MACE-MPA-0 (machine-learned potential) gives strontium tungsten iron oxide (Sr4WFe3O12) in P4/mmm, tetragonal (remark: without LO-TO splitting) a highest zone-center phonon frequency of 818 cm⁻¹. SevenNet-0 (machine-learned potential) gives scandium aluminum nitride (ScAlN2) in Fd-3m, cubic a formation energy of -1.54 eV per atom. DFT-PBE gives intermetallic TiNbCo4Al2 in P-4m2, tetragonal (+1% isotropic strain within the (001) plane) a lattice constant a of 3.600 Å, a lattice constant c of 8.021 Å, a density of 6.876 g/cm³, a mean distance to the nearest neighbour of 2.546 Å, a shortest distance from Co to its first shell of neighbours of 2.546 Å and a longest distance from Co to its first shell of neighbours of 2.727 Å. HSE06@PBE gives indium gallium selenide (InGaSe2) in R3m, rhombohedral ((0001) plane strained biaxially by +3%, remaining dimensions unchanged) (remark: doubtful: the step to a band edge, which was taken from another method's bands, may not hold here) a calculated band gap of 0.00 eV. DFT-PBEsol predicts that PtCuGe2 in Pnnm has a volume of 16.0 Å³ per atom. TPSS gives Au3Bi2PS6 in P-3m1, trigonal (remark: doubtful) a density of states within about 0.4 eV of the Fermi level of 0.239 states/eV per atom. WC predicts that fluorite-type barium dichloride ([001] axis strained uniaxially by +0.5%) (remark: doubtful) has a mean electron effective mass of 0.94 electron masses. PBE+U predicts that Cs4Ni3ZnF12 in R-3m has a calculated gap between filled and empty bands at the mesh's k-points, which can be wider than the band gap (0 if under 0.1 eV) of 4.88 eV. rSCAN predicts that Al in Fm-3m (at 9 GPa) has a volume of 14.7 Å³ per atom. When Al (Fm-3m) at ambient pressure is measured, the volume is 16.60 Å³/atom (diffraction). DFT-PBEsol predicts that lanthanum indium tin silicide (La4InSnSi4) in P4/m, tetragonal has a calculated band gap of 0.00 eV. r2SCAN+rVV10 gives Sn3SiC2 in P3m1, trigonal (-1.2% isotropic strain within the (0001) plane) a density of states within about 0.2 eV of the Fermi level of 0.248 states/eV per atom, an energy relative to the unstrained cell of 4.344 meV/atom and a mean in-plane stress, positive in tension of -3.196 GPa. PET-OMAD-S (machine-learned potential) gives rocksalt hafnium(III) nitride (remark: without LO-TO splitting) a highest zone-center phonon frequency of 518 cm⁻¹.